Calculated properties

CHGNet 0.3.0 (machine-learned potential) predicts that Sn4C3Ge (P3m1) has an average volume per atom of 19 Å³ per atom.

HSE06@PBE gives the (100) surface of ordered PbS0.5Se0.5 (P4/nmm) (film thickness 6.4 Å) a calculated energy band gap of 0.9 eV. Experimentally, bulk PbS0.5Se0.5 (alloy, Fm-3m) has a band gap of 0.33 eV (300 K).